DFT results

| Formula | Space group | Case | Method | Remark | Result | experimental value |
|---|---|---|---|---|---|---|
| Cd3Mn2Te5 | R-3m | no spin | PBEsol | - | DOS within ~0.4 eV of EF 0.843 states/eV per atom; E − EFM (FM-initialized reference) 890.2 meV per Mn atom | - |
| HfSiC2 | P3m1 | - | rev-vdW-DF2 | doubtful: it includes the strain energy of another functional's geometry | E_f -0.1 eV per atom | - |
| Ni4AgCuSn2 | #166 | - | PET-OMat-S (machine-learned potential) | - | elastic stiffness constant C11 224.5 GPa; elastic stiffness constant C12 114.2 GPa; elastic stiffness constant C13 88.89 GPa; elastic stiffness constant C33 230.7 GPa; elastic stiffness constant C44 24.90 GPa | - |
| AuAlTe2 | #187 | 2 GPa | LDA | - | DOS within ~0.4 eV of EF 0.433 states/eV per atom | - |
| Cd2MgSe3 | #156 | - | PBEsol | - | density ρ 4.886 g cm⁻³; mean NN distance 2.603 angstrom; a-axis lattice constant 4.276 angstrom; cell length c 10.43 angstrom; mean distance between the magnesium site and the 4 closest atoms 2.582 angstrom | - |
| InAlO3 | P63/mmc | - | PET-OMat-S (machine-learned potential) | without LO-TO splitting | highest-frequency Γ mode without LO–TO splitting 743 cm^-1 | - |
| Ge8S2Se5Te | Pm | +1% uniaxial strain along [100] | HSE06@PBE | - | theoretical band gap Eg 1.1 eV | - |
| ordered Hf0.25Ti0.75Si2 | #44 | applied [001]–[010] shear of +1.5% | PBE | - | DOS within ~0.4 eV of EF 0.291 states/eV per atom; strain-induced change in total energy 1.234 meV/atom; shear stress 1.751 GPa | - |
| Cu2CoNi | #10 | - | PBE | - | DOS within ~0.2 eV of EF 1.044 states/eV per atom; average electron speed at the Fermi level 2.575 10⁵ m/s; electron spin polarization in an energy window around EF -65.49 %; max. atomic spin moment ms 1.769 μ_B | - |
| zinc telluride | #180 | - | PBE+D3(BJ) | - | minimum optical phonon frequency ω_min at the Γ point (imaginary modes negative) 39.98 cm^-1 | - |
| FeCrSiGe | #4 | biaxial ε∥ = +0.5%, (100) plane | MACE-MPA-0 (machine-learned potential) | - | atomic volume 13 Å3/atom | - |
| ordered Sn0.5Si0.5O2 | #65 | 2 GPa | GW (G0W0@PBE) | - | theoretical lowest direct band-gap energy E_dir 3.871 eV | - |
| Mn6IrNi | #187 | - | r²SCAN | - | atomic volume 11 Å3/atom | - |
| WReS2Te2 | #187 | - | PBEsol | - | DOS within ~0.2 eV of EF 0.423 states/eV per atom | - |
| Ga2AlP3 | P3m1 | +2.4% uniaxial strain along [1-100] | HSE06@PBE | - | theoretical lowest direct band-gap energy E_dir 2.580 eV | - |
| molybdenum | #229 | - | PBE+SOC | - | atomic volume 16 Å3/atom | volume 15.57 Å³/atom (diffraction) |